formula  space group  system  functional  remark  result  lab value
WV₂O₆  C2, No. 5  spin-paired calculation  GGA-PBEsol  -  lattice constant a 9.858 angstrom; b-axis lattice constant 5.653 angstrom; length of lattice vector c 6.340 angstrom; crystal density 3.589 g/cc; mean nearest-neighbor separation 1.792 angstrom  WV2O6 (P42/mnm): density = 6560 kg/m³
CaFeNiSi₂  I4̄m2, No. 119  (001) plane strained biaxially by -3%  r²SCAN  -  lattice constant a 3.768 angstrom; length of lattice vector c 10.18 angstrom; crystal density 4.844 g/cc; mean nearest-neighbor separation 2.389 angstrom; shortest Si nearest-neighbour distance 2.242 angstrom; maximum distance from Si to its first-shell neighbors 2.660 angstrom  -
C10H18Br2N4S2Sn  P-1  at 2 GPa  r2SCAN+D3(BJ)  -  lattice constant a 6.608 angstrom; b-axis lattice constant 6.990 angstrom; length of lattice vector c 8.422 angstrom; crystal density 2.433 g/cc; mean nearest-neighbor separation 1.212 angstrom; shortest C nearest-neighbour distance 1.071 angstrom  C10H18Br2N4S2Sn (P-1): a = 8.641, b = 7.236, c = 7.337 Å (293 K, X-ray diffraction, on the paper's own axes)
Ca₃CuN₂O  P4/mmm, No. 123  +1% [001] uniaxial strain  r²SCAN  -  lattice constant a 3.484 angstrom; length of lattice vector c 8.616 angstrom; crystal density 3.617 g/cc; mean nearest-neighbor separation 2.134 angstrom; shortest Ca nearest-neighbour distance 2.356 angstrom; maximum distance from Ca to its first-shell neighbors 2.506 angstrom  -
manganese disulfide  P6₃mc, No. 186  (0001) plane strained biaxially by -2.4%  rev-vdW-DF2  -  lattice constant a 3.219 angstrom; length of lattice vector c 11.50 angstrom; crystal density 3.831 g/cc; mean nearest-neighbor separation 2.309 angstrom; shortest Mn nearest-neighbour distance 2.307 angstrom; maximum distance from Mn to its first-shell neighbors 2.312 angstrom  unstrained MnS2 (pyrite, Pa-3): density = 3.4835 g/cm³ (293 K, X-ray lattice constant)
C₅FeSe₅  C2/c, No. 15  -  r2SCAN+rVV10  -  lattice constant a 13.57 angstrom; b-axis lattice constant 7.678 angstrom; length of lattice vector c 11.35 angstrom; crystal density 3.138 g/cc; mean nearest-neighbor separation 1.692 angstrom; β angle of the conventional unit cell 113.9 °  -
BaCuSeF  P4/nmm, No. 129  -  HSE  doubtful: the cell may not be fully relaxed  lattice constant a 4.225 angstrom  a = 4.239, c = 9.122 Å
AlTeF  P1̄, No. 2  -  rev-vdW-DF2  -  lattice constant a 4.044 angstrom; b-axis lattice constant 5.537 angstrom; length of lattice vector c 6.564 angstrom; crystal density 4.215 g/cc; mean nearest-neighbor separation 2.105 angstrom  -
Ti2VTe4  P-1  +0.8% biaxial strain in the (001) plane  GGA-PBEsol  -  lattice constant a 3.729 angstrom; b-axis lattice constant 6.857 angstrom; length of lattice vector c 7.302 angstrom; crystal density 6.827 g/cc; mean nearest-neighbor separation 2.705 angstrom; shortest Ti nearest-neighbour distance 2.695 angstrom  -
ZnInF₆  R3̄, No. 148  -  r²SCAN  -  lattice constant a 5.107 angstrom; length of lattice vector c 14.00 angstrom; crystal density 4.634 g/cc; mean nearest-neighbor separation 1.955 angstrom; shortest In nearest-neighbour distance 2.074 angstrom; maximum distance from In to its first-shell neighbors 2.074 angstrom  -
Mo₃VS₈  P6̄m2, No. 187  -  rev-vdW-DF2  -  lattice constant a 3.166 angstrom; length of lattice vector c 24.39 angstrom; crystal density 4.667 g/cc; mean nearest-neighbor separation 2.394 angstrom; shortest V nearest-neighbour distance 2.352 angstrom; maximum distance from V to its first-shell neighbors 2.352 angstrom  -
KYSiSe₂S₂  P2₁, No. 4  -  HSE  -  lattice constant a 6.539 angstrom; b-axis lattice constant 6.767 angstrom; length of lattice vector c 8.991 angstrom; crystal density 3.347 g/cc; mean nearest-neighbor separation 2.423 angstrom; β angle of the conventional unit cell 109.4 °  -
TeP2O6F2  P-3  +1% biaxial strain in the (0001) plane  HSE06+D3  -  lattice constant a 5.265 angstrom; length of lattice vector c 6.727 angstrom; crystal density 3.327 g/cc; mean nearest-neighbor separation 1.574 angstrom; shortest O nearest-neighbour distance 1.513 angstrom; maximum distance from O to its first-shell neighbors 1.513 angstrom  -
Ti₂SnN  P6₃/mmc, No. 194  (0001) plane strained biaxially by +2%  r²SCAN  -  lattice constant a 3.221 angstrom; length of lattice vector c 13.26 angstrom; crystal density 6.369 g/cc; mean nearest-neighbor separation 2.330 angstrom; shortest N nearest-neighbour distance 2.123 angstrom; maximum distance from N to its first-shell neighbors 2.123 angstrom  -
β-GaSe  P63/mmc  -  HSE06+D3  -  lattice constant a 3.761 angstrom; length of lattice vector c 16.43 angstrom; crystal density 4.906 g/cc; mean nearest-neighbor separation 2.454 angstrom; shortest Se nearest-neighbour distance 2.459 angstrom; maximum distance from Se to its first-shell neighbors 2.459 angstrom  a = 3.742, c = 15.919 Å (β, hexagonal), density = 5.03 g/cm³ (hexagonal)
C₂H₈N₂  P2₁/c, No. 14  external pressure of 1 GPa  HSE06+D3  -  lattice constant a 4.883 angstrom; b-axis lattice constant 4.968 angstrom; length of lattice vector c 6.938 angstrom; crystal density 1.262 g/cc; mean nearest-neighbor separation 1.055 angstrom; shortest C nearest-neighbour distance 1.093 angstrom  C2H8N2 (P21/c): a = 5.102, b = 7.197, c = 5.535 Å (274 K, X-ray diffraction, on the paper's own axes)
CaSnCl₄  C2/m, No. 12  -  r2SCAN+rVV10  -  lattice constant a 13.43 angstrom; b-axis lattice constant 4.131 angstrom; length of lattice vector c 7.264 angstrom; crystal density 2.923 g/cc; mean nearest-neighbor separation 2.761 angstrom; β angle of the conventional unit cell 122.1 °  -
C14H14N4O4  P-1  +1.5% biaxial strain in the (100) plane  HSE06+D3  -  lattice constant a 4.608 angstrom; b-axis lattice constant 8.875 angstrom; length of lattice vector c 9.084 angstrom; crystal density 1.460 g/cc; mean nearest-neighbor separation 1.134 angstrom; shortest N nearest-neighbour distance 1.245 angstrom  -
YNi2Zn  Pmma  -  r²SCAN  -  lattice constant a 4.918 angstrom; b-axis lattice constant 3.932 angstrom; length of lattice vector c 6.579 angstrom; crystal density 7.092 g/cc; mean nearest-neighbor separation 2.509 angstrom  -
tetragonal strontium nickel tungstate  -  +2% [001] uniaxial strain  r²SCAN  -  lattice constant a 5.519 angstrom; length of lattice vector c 8.119 angstrom; crystal density 6.900 g/cc; mean nearest-neighbor separation 2.075 angstrom; shortest O nearest-neighbour distance 1.919 angstrom; maximum distance from O to its first-shell neighbors 2.116 angstrom  Sr2NiWO6 (tetragonal double perovskite, I4/m): density = 6.97 g/cm³ (powder, nanostructure, 292 K, X-ray density, nanocrystalline, 49 nm crystallites, XRD Rietveld refinement); unstrained Sr2NiWO6 (I4/m): a = 5.56, c = 7.917 Å (300 K, neutron powder diffraction)
ordered Hf₀.₂₅Zr₀.₇₅S₀.₇₅Se₁.₂₅  Cm, No. 8  external pressure of 2 GPa  r2SCAN+D3(BJ)  -  lattice constant a 24.36 angstrom; b-axis lattice constant 3.701 angstrom; length of lattice vector c 6.391 angstrom; crystal density 5.629 g/cc; mean nearest-neighbor separation 2.590 angstrom; shortest Zr nearest-neighbour distance 2.545 angstrom  -
Ba₂YZrO₆  C2/m, No. 12  (010) plane strained biaxially by +2.25%  r²SCAN  -  lattice constant a 10.76 angstrom; b-axis lattice constant 5.964 angstrom; length of lattice vector c 6.247 angstrom; crystal density 5.598 g/cc; mean nearest-neighbor separation 2.265 angstrom; shortest Zr nearest-neighbour distance 2.101 angstrom  -
MgAuP  P63/mmc  at 4 GPa  r²SCAN  -  lattice constant a 4.136 angstrom; length of lattice vector c 7.026 angstrom; crystal density 8.049 g/cc; mean nearest-neighbor separation 2.580 angstrom; shortest Au nearest-neighbour distance 2.388 angstrom; maximum distance from Au to its first-shell neighbors 2.388 angstrom  -
AlIn₂Se₃  P1, No. 1  +1.2% [010] uniaxial strain  HSE06+D3  -  lattice constant a 6.799 angstrom; b-axis lattice constant 6.875 angstrom; length of lattice vector c 8.802 angstrom; crystal density 4.781 g/cc; mean nearest-neighbor separation 2.495 angstrom; shortest Al nearest-neighbour distance 2.412 angstrom  -
Co₃Cu₃Al₂  Amm2, No. 38  (001) plane strained biaxially by -0.75%  GGA-PBEsol  -  lattice constant a 4.063 angstrom; b-axis lattice constant 5.000 angstrom; length of lattice vector c 8.846 angstrom; crystal density 7.788 g/cc; mean nearest-neighbor separation 2.483 angstrom; shortest Al nearest-neighbour distance 2.491 angstrom  -
Mn₂FeCoC₄  I4̄, No. 82  -1.2% [001] uniaxial strain  GGA-PBEsol  -  lattice constant a 4.253 angstrom; length of lattice vector c 8.359 angstrom; crystal density 5.991 g/cc; mean nearest-neighbor separation 1.824 angstrom; shortest Fe nearest-neighbour distance 1.816 angstrom; maximum distance from Fe to its first-shell neighbors 1.816 angstrom  -
Ti₂Co₃Si  P6₃/mmc, No. 194  -  r²SCAN  -  lattice constant a 4.784 angstrom; length of lattice vector c 7.296 angstrom; crystal density 6.904 g/cc; mean nearest-neighbor separation 2.419 angstrom  -
Sc₄In₃N₇  I4/mmm, No. 139  (001) plane strained biaxially by -1%  r²SCAN  -  lattice constant a 3.203 angstrom; length of lattice vector c 32.39 angstrom; crystal density 6.221 g/cc; mean nearest-neighbor separation 2.240 angstrom; shortest Sc nearest-neighbour distance 2.221 angstrom; maximum distance from Sc to its first-shell neighbors 2.321 angstrom  -
ordered PbS₀.₄Se₀.₂Te₀.₄  I4mm, No. 107  -  r²SCAN  -  lattice constant a 4.422 angstrom; length of lattice vector c 32.05 angstrom; crystal density 7.601 g/cc; mean nearest-neighbor separation 2.932 angstrom; shortest Te nearest-neighbour distance 3.077 angstrom; maximum distance from Te to its first-shell neighbors 3.573 angstrom  -
ordered Al₀.₆₂₅Ga₀.₃₇₅N  C222, No. 21  +1.5% [100] uniaxial strain  HSE  -  lattice constant a 5.887 angstrom; b-axis lattice constant 8.156 angstrom; length of lattice vector c 5.813 angstrom; crystal density 5.427 g/cc; mean nearest-neighbor separation 2.018 angstrom; shortest Ga nearest-neighbour distance 2.064 angstrom  -
Lu₆TaO₁₂  R3̄, No. 148  -  r²SCAN  -  lattice constant a 9.628 angstrom; length of lattice vector c 9.119 angstrom; crystal density 9.682 g/cc; mean nearest-neighbor separation 2.099 angstrom; shortest Lu nearest-neighbour distance 2.158 angstrom; maximum distance from Lu to its first-shell neighbors 2.556 angstrom  -
Cs2IrF6  Fm-3m  +2% biaxial strain in the (111) plane  r²SCAN  -  lattice constant a 9.076 angstrom; crystal density 5.087 g/cc; mean nearest-neighbor separation 2.231 angstrom; shortest Cs nearest-neighbour distance 3.183 angstrom; maximum distance from Cs to its first-shell neighbors 3.263 angstrom; perpendicular strain ε_⊥ along the (111) normal -1.863 %  -